Computed values

Q: What does DFT (LDA) give for cubic Ru2VSi (Fm-3m)?
A: The volume is 12.4 Å³ per atom.

Task: estimate the PBE+D3 result for ZrO2 (P42/nmc).
Answer: volume 11.3 Å³ per atom
Experiment gives it a volume of 11.13 Å³/atom (diffraction).